Calculated properties

tantalum niobium nitride (TaNb3N4) (C2, monoclinic), ordered C2 structure with 50% unlike-atom pairs | PBEsol | volume: 10.6 Å³/atom
lanthanum iron cobalt oxide (La2FeCoO6) (P-1, triclinic), +4.5% strain applied along the [100] axis | PBEsol | lattice constant a: 5.618 Å | lattice constant b: 5.396 Å | lattice constant c: 5.416 Å | density: 7.130 g/cm³ | mean distance to the nearest neighbour: 2.010 Å | shortest distance from O to its first shell of neighbours: 1.890 Å
WSe3 (tungsten triselenide) (P4/mbm, tetragonal), (001) biaxial strain, ε = -0.75% | PBE+D3(BJ) | volume: 33.1 Å³/atom
titanium vanadium oxide (TiVO4) (P-42_1m, tetragonal), -3% strain applied along the [001] axis | WC | density of states within about 0.4 eV of the Fermi level: 0.376 states/eV per atom | spin polarisation near the Fermi level: 79.16 % | largest spin moment on one atom: 0.846 μB
Mn-Au compound MnAu (Pm-3m, cubic), +1% strain along the [001] axis, no transverse cell relaxation | PBE | density of states within about 0.4 eV of the Fermi level: 0.583 states/eV per atom | largest spin moment on one atom: 3.946 μB | energy relative to the unstrained cell: 0.641 meV/atom | uniaxial stress, positive in tension: 1.170 GPa; vs experiment: unstrained MnAu (phase not stated): ordered moment 4.6 μB (for Mn, neutron diffraction)
SnSeTe (P3m1, trigonal) | LDA | density of states within about 0.2 eV of the Fermi level: 0.499 states/eV per atom | mean Fermi velocity: 7.983 10⁵ m/s
Nb-Ag compound NbAg (P4/mmm, tetragonal), (001) biaxial strain, ε = +1.5% | PBEsol | density of states within about 0.2 eV of the Fermi level: 0.969 states/eV per atom | mean Fermi velocity: 5.293 10⁵ m/s | energy relative to the unstrained cell: 3.893 meV/atom | mean in-plane stress, positive in tension: 2.331 GPa
HfTiNb2C2N2 (P3m1), +2% uniaxial strain along [11-20] | r2SCAN | volume: 11.1 Å³/atom
europium cadmium phosphide (EuCd2P2) (P-3m1, trigonal), under an applied pressure of 6 GPa | PBEsol | net moment: 1.40 μB/atom; vs experiment: EuCd2P2 (trigonal CaAl2Si2-type, P-3m1) at ambient pressure: saturation moment per atom 1.38 μB (1.8 K, magnetometry)
InSbO4 (indium antimonate) (P3_121, trigonal) | MS2 | mean electron mass: 0.33 m_e
anti-CdI2-type dititanium oxide (P-3m1, trigonal), (0001) plane strained biaxially by +1.5%, remaining dimensions unchanged | PET-MAD-S 1.6 (machine-learned potential) | energy relative to the unstrained cell: 6.770 meV/atom | mean in-plane stress, positive in tension: 5.726 GPa
ZrS2 (zirconium disulfide) (P2_1/c, monoclinic) | PBEsol | energy relative to the P42/nmc structure: -167.6 meV/atom
Ti2Si4C5 (R-3m, rhombohedral) | r2SCAN+SOC (remark: doubtful: it includes the strain energy of another functional's geometry) | energy of formation: -0.32 eV/atom
barium titanium molybdenum oxide (Ba2TiMoO6) (Fm-3m, cubic) | r2SCAN (remark: doubtful: it includes the strain energy of another functional's geometry) | energy of formation: -3.01 eV/atom
AsSbSe3, sheet | PBE | computed smallest direct gap: 0.946 eV
barium calcium zirconium oxide (Ba4CaZr5O15) (Cmmm, orthorhombic) | PBE | energy of formation: -3.25 eV/atom
Al5B2P7 (Imm2, orthorhombic), (001) biaxial strain, ε = -1.5% | PBEsol | longest distance from B to its first shell of neighbours: 2.093 Å | strain normal to the (001) plane: 1.227 %
ZrHf2TiS8 (C222) | LDA | volume: 20.6 Å³/atom
hafnium zirconium selenide (HfZrSe4), atomically thin sheet, strained +0.8% along both in-plane axes | PBEsol | mean distance to the nearest neighbour: 2.670 Å | height between the outermost atoms: 3.134 Å | shortest distance from Se to its first shell of neighbours: 2.664 Å | longest distance from Se to its first shell of neighbours: 2.684 Å
ZnIn2O4 (zinc indate) (Fd-3m, cubic), lattice parameters set to ZnGa2O4 values | PBEsol (remark: doubtful) | hole mass (harmonic mean over directions): 1.464 m_e
BiAlSb2Te6 (R3m, rhombohedral), (0001) biaxial strain, ε = +1.6% | optB88-vdW (remark: doubtful: the gap is so narrow that the bands may be crossed or inverted) | computed smallest direct gap: 0.357 eV
WSeTe, atomically thin sheet | LDA | computed smallest direct gap: 1.272 eV
scandium aluminum nitride (ScAl2N3) (Cm, monoclinic) | PBEsol | density: 3.425 g/cm³ | mean distance to the nearest neighbour: 1.916 Å | lattice constant a: 11.26 Å | lattice constant b: 3.253 Å | lattice constant c: 7.534 Å | β of the conventional cell: 98.00 °
SnSiO4 (Cmmm, orthorhombic), (001) biaxial strain, ε = +0.5% | PBEsol | lowest optical phonon at the zone centre (negative if imaginary): 138.3 cm⁻¹ | mean electronic relative permittivity: 4.099
iron titanium sulfide (FeTi2S4) (C2/m, monoclinic), (001) biaxial strain, ε = +3% | PBEsol (remark: doubtful: the average over energy may be far from the value at the Fermi level itself, and can even change the other way) | density of states within about 0.2 eV of the Fermi level: 0.571 states/eV per atom
Cu-Rh-Al compound CuRhAl (Pmmm, orthorhombic) | PBEsol | energy of formation: -0.26 eV/atom
ZnCuRh4O8 (F-43m) | PBE+U | density of states within about 0.4 eV of the Fermi level: 0.381 states/eV per atom
Ca2FeO3Cl, atomically thin sheet | PW91 | work function: 4.68 eV
vanadium tantalum niobium sulfide (V2TaNbS8) (C2/m, monoclinic) | r2SCAN | density of states within about 0.4 eV of the Fermi level: 0.650 states/eV per atom
LaTaN2O (Fmmm), +1% uniaxial strain along [010] | r2SCAN | volume: 13.2 Å³/atom
In2Hf2O7 (C2/m), +2.25% shear strain between [010] and [100] | PBE | mean electron mass: 0.47 m_e
AlBN2 (R3m, rhombohedral), (0001) biaxial strain, ε = +0.5% | PBE | lowest optical phonon at the zone centre (negative if imaginary): 304.2 cm⁻¹